Computed values

## GaIn₂Sb₃Te₉, 2D sheet
PET-OMat-S (machine-learned potential) results
formation energy: -0.18 eV per atom

## NbOI₂ (C2, no. 5), 2D sheet, 1 layer
r²SCAN+rVV10 results
formation energy: -1.61 eV per atom

## SnTi₃S₈ (P3̄m1, no. 164), 2D sheet, 1 layer
PBE+rVV10L results
remark: doubtful: it includes the strain energy of another functional's geometry
formation energy: -1.03 eV per atom

## PdTiSi₂ (Pmc2₁, no. 26)
PBEsol results
formation energy: -0.56 eV per atom

## InAl₂P₂As (Cm, no. 8)
PBE results
formation energy: -0.45 eV per atom

## Ge₄S₂TeSe (Pm, no. 6)
rVV10 results
formation energy: -0.28 eV per atom

## SiSe₂ (Fdd2, no. 43)
PBE results
remark: doubtful: it includes the strain energy of another functional's geometry
formation energy: -0.40 eV per atom
measured: SiSe2 (Ibam): formation enthalpy = -180 kJ/mol, or -0.61 eV/atom (298 K, thermochemical tables)

## Al4P2AsSb (Pmm2)
PET-MAD-S 1.6+D3(BJ) (machine-learned potential) results
formation energy: -0.51 eV per atom

## Pt₈ZnMgAu₂ (Cm, no. 8)
PET-OMAD-S (machine-learned potential) results
formation energy: -0.22 eV per atom

## anatase HfO₂ (I4₁/amd, no. 141)
PBEsol results
remark: doubtful: it includes the strain energy of another functional's geometry
formation energy: -3.64 eV per atom
measured: HfO2 (P21/c): formation enthalpy = -1145 kJ/mol (298 K, Barin thermochemical tables)

## Sn₂CdMgO₆ (Cm, no. 8)
MACE-MPA-0 (machine-learned potential) results
formation energy: -1.84 eV per atom

## MgZn5Al4N8 (C2)
PET-OMAD-S+D3(BJ) (machine-learned potential) results
formation energy: -0.65 eV per atom